Calculated properties

GFN1-xTB (tight binding) gives rhombohedral Ga3PO7 (R3m) (+1% biaxial strain in the (0001) plane) an average volume per atom of 12.0 Å^3/atom. Experiment gives unstrained Ga3PO7 (R3m) a volume of 10.98 Å³/atom (293 K, diffraction). DFT-LDA gives Au7Zn (P2/m) (+1.5% uniaxial strain along [010], other dimensions held) an average DOS within approximately ±0.2 eV of the Fermi level of 0.283 states/eV per atom. rev-vdW-DF2 predicts that rhombohedral ordered Sc0.5Al0.5N (R-3m) has an average volume per atom of 9.9 Å^3/atom. MACE-MPA-0 (machine-learned potential) predicts that orthorhombic MnO2 (Pnnm) has an average volume per atom of 9.8 Å^3/atom. As measured, MnO2 (P42/mnm) has a volume of 9.25 Å³/atom (diffraction). DFT (PBEsol) gives rhombohedral BiFeO3 (+1.5% biaxial strain in the (0001) plane) a unit-cell edge length a of 5.628 Å, a unit cell dimension c of 13.46 Å, a ρ_calc of 8.438 g/cm3, an average nearest-neighbor distance of 2.019 Å, a shortest Bi–neighbor distance in the first coordination shell of 2.302 Å and a distance from bismuth to the furthest atom in its first coordination sphere of 2.470 Å. Experimentally, unstrained BiFeO3 (R3c) has a = 5.578, c = 13.865 Å (powder XRD) and a density of 8.4 g/cm³. DFT (PBE) predicts that tetragonal PbSnF2I2 (P4mm) has a conduction-band effective mass of 0.39 m0. DFT (PBE) gives orthorhombic SnHfSiO6 (P222_1) (P2221 order with 100% unlike pairs) (remark: doubtful) a directional harmonic mean hole mass ⟨1/m_h*⟩⁻¹ of 4.342 m0. DFT (PBE) gives orthorhombic Ba3HfTi2O9 (Pmm2) (remark: doubtful) a directional harmonic mean hole mass ⟨1/m_h*⟩⁻¹ of 1.331 m0. PBE+D3(BJ) predicts that low cristobalite (SiO2) (remark: doubtful: it includes the strain energy of another functional's geometry) has an energy relative to the C2221 phase of -10.85 meV atom⁻¹. r2SCAN meta-GGA predicts that wurtzite HgTe (P6_3mc) has a VRH shear modulus G of 13.37 GPa, a Hill-averaged Young's modulus of 36.06 GPa, a C11 of 58.48 GPa, a C12 of 33.73 GPa, a C13 of 25.40 GPa and a C33 of 70.81 GPa. In experiments on HgTe (F-43m), the shear modulus is 14.6 GPa (290 K, Hill average from single-crystal stiffnesses) and the Young's modulus is 39.4 GPa (290 K, Hill average from single-crystal stiffnesses). DFT-LDA gives monoclinic SnSSe (Cm) (-1% biaxial strain in the (001) plane) a theoretical lowest direct band-gap energy E_dir of 0.669 eV. DFT (PBE) gives B20 CoSi (P213) (-1% biaxial strain in the (001) plane) an E_strained − E_unstrained of 2.861 meV atom⁻¹ and a mean in-plane stress σ_∥ (positive = tensile) of -4.173 GPa. DFT-LDA predicts that monoclinic TiSnSe4 (P2/m) has an average volume per atom of 22.7 Å^3/atom. DFT (PBE) gives monoclinic Y9Sc2InN12 (C2/m) a shortest In–neighbor distance in the first coordination shell of 2.434 Å and a distance from indium to the furthest atom in its first coordination sphere of 2.434 Å. PBEsol+D3(BJ) predicts that B1 SrSe has an average volume per atom of 28.7 Å^3/atom. Measurements on SrSe (Fm-3m) find a volume of 30.23 Å³/atom (diffraction). PBE+D3(BJ) predicts that PbGeO3 (Cmcm) (remark: without LO-TO splitting) has a highest optical phonon frequency at Γ of 624 cm^-1.